formula; symmetry; functional; volume [Å³ per atom]; experiment
GdCrIrO6; P-31c; r2SCAN+U; 12.3; -
orthorhombic La4Au2O9; Pbcn, orthorhombic; DFT (r2SCAN); 15.5; volume 15.46 Å³/atom (diffraction)
monoclinic La8Cu2In; C2/m, monoclinic; DFT (r2SCAN); 31.0; -
rhombohedral CaAu4In2Al; R-3m, rhombohedral; DFT (r2SCAN); 20.8; -
orthorhombic V2O2IBr; Pmm2, orthorhombic; r2SCAN+U+rVV10; 19.3; -
monoclinic C14H19N2O2; Cc, monoclinic; r2SCAN+rVV10; 8.7; -
PaPSe; I4/mmm; DFT (r2SCAN); 21.3; -
C8H8Br2N4O2Re; C2/c; r2SCAN+rVV10; 12.7; -
monoclinic MnNb4C2S4; P2/m, monoclinic; DFT (r2SCAN); 15.4; -
tetragonal Y3Mg2Zn; P4/mmm, tetragonal; DFT (r2SCAN); 25.9; -
tetragonal La6ZnN2; I4/mmm, tetragonal; r2SCAN+rVV10; 26.1; -
SrLa5In6; Immm; DFT (r2SCAN); 31.4; -
monoclinic Cs2ScPaTe4; P2/m, monoclinic; r2SCAN+rVV10; 37.4; -
rhombohedral K3La3UTe8; R-3m, rhombohedral; r2SCAN+rVV10; 40.3; -
Rb2PbHf3O8; R3m; DFT (r2SCAN); 17.6; -
orthorhombic Au2GaBi; Pmmn, orthorhombic; DFT (r2SCAN); 22.2; -
hexagonal YHfB4; P6/mmm, hexagonal; DFT (r2SCAN); 10.9; -
tetragonal Y2MgPt3Si4; P-4m2, tetragonal; DFT (r2SCAN); 17.6; -
monoclinic Be2(BO3)(OH)·H2O; Cc, monoclinic; r2SCAN+rVV10; 8.1; -
tetragonal BaIn2As; P4mm, tetragonal; r2SCAN+rVV10; 30.1; -
tetragonal LaAuOSe; P4bm, tetragonal; DFT (r2SCAN); 20.1; -
FeNi3Pt4; I4/mmm; DFT (r2SCAN); 13.3; -
monoclinic tristrontium diarsenate; P21/c, monoclinic; DFT (r2SCAN); 17.5; -
AgZnScCl6; P-31c; DFT (r2SCAN); 23.2; -